Calculated properties

* Cl4 Cs2 Hg1 (Pnma): PBE0 volume 38.6 Å³ per atom; vs expt.: volume = 35.14 Å³/atom (diffraction)
* B10 Ba2 O17 (P-1): LAK volume 10.8 Å³ per atom; vs expt.: volume = 10.64 Å³/atom (296 K, diffraction)